PBE+U predicts that β-Zn2V2O7 has a computed Eg of 2.14 eV. DFT (PBE) gives Al(001) surface (12.1 Å film) a mean density of states in a window of roughly ±0.2 eV centred on EF of 0.417 states/eV per atom. DFT (PBE) predicts that W substituting for V in rutile VO2 (space group P42/mnm) (1 in 8) has a substitution energy E_sub of 0.68 eV. GFN1-xTB (tight binding) gives the v_B^0 defect (next to 4 N) in B3N2P (space group P3m1) (24-atom cell) a mean density of states in a window of roughly ±0.4 eV centred on EF of 0.118 states/eV per atom. AM05 predicts that WAu (space group Pm-3m) has a V/N of 16.2 A^3/atom. HSE06 hybrid DFT gives ScInN2(110) surface (space group P4/mmm) (11.3 Å film) an electron affinity of 3.09 eV. DFT-LDA predicts that the Zn_Ga defect (site 3 of 4) in InGa4Sb5 (space group Cm) (8.33% Zn) has a computed occupied-unoccupied gap of 0.000 eV. DFT (PBEsol) predicts that ZrHf3N4 (space group C2/m) has a density of 12.38 g/cm^3, a ⟨dNN⟩ of 2.238 angstrom, a lattice constant a of 10.58 angstrom, a unit cell dimension b of 3.182 angstrom, a unit-cell parameter c of 5.524 angstrom and a conventional unit-cell parameter β of 100.1 °. r2SCAN+D3(BJ) gives a sheet of GaS (space group R-3m) (3 layers) a computed minimum vertical band gap of 2.430 eV. Measurements on GaS (3-layer polytype, R-3m) find a band gap of 2.55 eV (film, room-temperature photoluminescence). PBE+D3(BJ) gives Ga2NP(11-20) surface (space group P3m1) (3.5 Å film) (remark: doubtful: it includes the strain energy of another functional's geometry) a surface energy of 0.82 J/m². DFT (PBEsol) predicts that orthorhombic GeSe (remark: doubtful: it includes the strain energy of another functional's geometry) has a formation enthalpy of -0.23 eV/atom. As measured, it has a formation enthalpy of -50.3 kJ/mol (298.15 K, fluorine combustion calorimetry). PET-OMat-S (machine-learned potential) predicts that the v_Hf^0 defect in HfGeO4 (space group C2/c) (24-atom cell, from the pure elements) has a defect formation enthalpy ΔHf of 15.22 eV. revPBE predicts that rutile SnO2(001) surface (4.8 Å film) has an E_vac − E_VBM of 5.82 eV. When SnO2 (P42/mnm) is measured, the ionisation energy is 7.9 eV (valence band maximum relative to vacuum). optB88-vdW predicts that MoAl12(001) surface (space group Im-3) (11.3 Å film) has a computed Eg of 0.00 eV. DFT-LDA predicts that a nanosheet of Td-TaIrTe4 (1 layer) (remark: doubtful: it includes the strain energy of another functional's geometry) has a formation enthalpy of -0.16 eV/atom. DFT (PBEsol) predicts that Hf substituting for Zr in a sheet of TiZrNTe2 (1 in 7) has a lattice constant a of 3.361 angstrom, a separation of the outermost nuclei along the surface normal of 6.363 angstrom, an average bond length at the dopant site (3 nearest neighbors) of 2.235 angstrom and an areal strain based on area per atom of -0.016 %. DFT (PBEsol) gives K2AlInTe4 (space group I-42m) a conduction-band effective mass of 0.31 m_0. DFT-LDA predicts that the (010) surface of Co2AsSb (space group Cm) (5.5 Å film) has a computed Eg of 0.00 eV. rev-vdW-DF2 predicts that the v_W^0 defect in 2H-WSe2 (24-atom cell, Se-rich) has a defect formation enthalpy ΔHf of 2.96 eV. DFT (PBEsol) predicts that the N_C defect (next to 3 Hf, 1 Nb and 2 Ti) in TiHf2NbC4 (space group P-1) (1 in 16) has a mean density of states in a window of roughly ±0.4 eV centred on EF of 0.249 states/eV per atom. HSE06@PBE gives a nanosheet of α-SnSe (space group Pnma) (4 layers) a computed Eg of 1.12 eV. Experimentally, SnSe (alpha phase monolayer, staggered black-phosphorus type, Pnma) has a band gap of 2.12 eV (monolayer, film, 4.2 K, scanning tunneling spectroscopy). HSE06@PBE predicts that anatase HfO2 (space group I41/amd) has a computed widest band gap in the vicinity of the Fermi level of 6.245 eV and a computed occupied-unoccupied gap of 6.245 eV. Experimentally, HfO2 (phase not stated) has a band gap of 5.6 eV (approximate, gate dielectric). DFT (PBE) gives a (001)-cut slab of TaSi2 (about 8 Å thick) (remark: doubtful) a total DOS at the Fermi energy of 0.397 states/eV per atom. HSEsol gives InGaAl3Sb5 (space group Cm) a computed Eg of 1.30 eV.